Sc2MgSi2 [No. 127] (at the lattice parameters of Sc2AlSi2) was studied in r2SCAN, where its phonon-limited in-plane resistivity ρab at 300 K equals 27.34 uOhm cm, its phonon-limited resistivity along the c axis at 300 K equals 21.68 uOhm cm, its electron-phonon coupling strength λ equals 0.217 and its electronic MFP λe (T = 300 K) equals 10.41 nm.
WRh2Al [No. 123] was studied in PBEsol+DMFT, where its largest screened d-shell local moment in the paramagnetic phase equals 0.040 μ_B, its largest instantaneous d-electron local moment equals 1.196 μ_B and its quasiparticle mass enhancement factor m*/mb equals 1.055.
Within HSE06, CsK3Cl4 [Cmmm] is found to have a longest center-to-vertex distance in the Cl coordination polyhedron of 3.392 Å.
La4O [No. 221] ((110) in-plane biaxial strain of -2.4%, no out-of-plane cell relaxation) was studied in r2SCAN (remark: without LO-TO splitting), where its highest phonon wavenumber at q = 0 (without LO–TO splitting) equals 296 cm⁻¹.
ordered Li2S0.5Se0.5 [No. 166] was studied in PET-OMAD-S+D3(BJ) (machine-learned potential), where its mean atomic volume equals 15.3 Å3/atom.
Cr4Zn [No. 87] was studied in RPA@r2SCAN, where its ΔHf equals 0.14 eV per atom.
GaAsO4 [No. 65] (at the lattice parameters of AlAsO4) was studied in TPSSh, where its theoretical E_gap equals 2.79 eV.
Within HSE06, B1 CdS (+1% strain along the [111] axis, no transverse cell relaxation) is found to have a theoretical smallest direct gap of 2.484 eV. Experiment gives unstrained CdS (wurtzite, P63mc) a band gap of 2.42 eV (at Γ).
RbKNaSb [No. 216] was studied in r2SCAN, where its ΔHf equals -0.54 eV per atom.
CoTe [No. 194] was studied in PBEsol, where its lowest zone-centre optic mode frequency (negative when imaginary) equals 104.4 cm⁻¹.
Sb3S2 [R-3m] was studied in WC, where its mean atomic volume equals 25.5 Å3/atom.
Within LDA, Sc2SiSe [No. 123] is found to have a mean atomic volume of 19.0 Å3/atom.
Zr2Sn3S10 [No. 164] was studied in MACE-MPA-0+D3(BJ) (machine-learned potential), where its lowest zone-centre optic mode frequency (negative when imaginary) equals 18.36 cm⁻¹.
Within PBEsol, HfTi3CN3 [No. 221] is found to have a crystallographic density Dx of 7.775 g cm⁻³, an avg. NN distance rNN of 2.157 Å, a lattice parameter a of 4.315 Å and a mean distance d_avg of the 6 nearest atoms from the Ti site of 2.157 Å.
rock-salt CaO [Fm-3m] was studied in r2SCAN+D3(BJ)-ATM (remark: without LO-TO splitting), where its highest phonon wavenumber at q = 0 (without LO–TO splitting) equals 291 cm⁻¹. When it is measured, the highest zone-centre phonon is 311 cm⁻¹.
Within r2SCAN, ordered Hf0.75Ti0.25N [No. 123] is found to have a density of electronic states g(E) within roughly 0.2 eV on either side of the Fermi level of 0.353 states/eV per atom.
Within AK13, Ba2GaSbO6 [No. 225] (remark: doubtful) is found to have an average high-frequency dielectric constant of 4.462 and a long-wavelength index of refraction (isotropic average) of 2.112.
K2CuIrH6 [No. 164] (biaxially strained by +0.5% in the (0001) plane) was studied in mBJ, where its theoretical E_gap equals 2.65 eV.
MgCdZn4Te6 [No. 156] was studied in r2SCAN, where its average electron effective mass equals 0.12 m₀.
Within HSE06+D3, solid hydrogen peroxide (HO) (biaxially strained by +0.8% in the (110) plane) is found to have a lowest zone-centre optic mode frequency (negative when imaginary) of 89.04 cm⁻¹.
Within HLE16, Sr2ZnO2I2 [No. 12] is found to have an average electron effective mass of 0.47 m₀.
In2O3 [No. 60] (+1.5% strain along the [010] axis, no transverse cell relaxation) was studied in PBEsol, where its lowest zone-centre optic mode frequency (negative when imaginary) equals 92.76 cm⁻¹.
InGa5NPBi4 [No. 25] was studied in HSE06, where its ΔHf equals -0.02 eV per atom.
Ba3Y [No. 187] was studied in HISS, where its density of electronic states g(E) within roughly 0.2 eV on either side of the Fermi level equals 1.564 states/eV per atom.
TaIrSi [No. 216] (biaxially strained by -0.75% in the (001) plane) was studied in r2SCAN, where its theoretical smallest direct gap equals 1.673 eV.
Within N12, SrPb2F6 [No. 71] is found to have an average electron effective mass of 0.81 m₀.
BaInGe [No. 156] was studied in PBEsol, where its phonon-limited in-plane resistivity ρab at 300 K equals 80.07 uOhm cm, its phonon-limited resistivity along the c axis at 300 K equals 111.9 uOhm cm, its electron-phonon coupling strength λ equals 0.841 and its electronic MFP λe (T = 300 K) equals 2.927 nm.
Cs2SCl4IBr [I4mm] was studied in MACE-MPA-0 (machine-learned potential), where its lowest zone-centre optic mode frequency (negative when imaginary) equals 16.09 cm⁻¹.
Cu2VTe4 [No. 111] was studied in HSE06+D3(BJ), where its density of electronic states g(E) within roughly 0.4 eV on either side of the Fermi level equals 0.480 states/eV per atom.
Sc2InN3 [No. 47] was studied in PET-OMat-S (machine-learned potential), where its ΔHf equals -1.19 eV per atom.
WSTe [No. 160] (under 2 GPa pressure) was studied in PET-MAD-S 1.6+D3(BJ) (machine-learned potential), where its mean atomic volume equals 20.4 Å3/atom.
Within LDA, Na3Ag3Sb2 [No. 166] is found to have a theoretical smallest direct gap of 0.548 eV.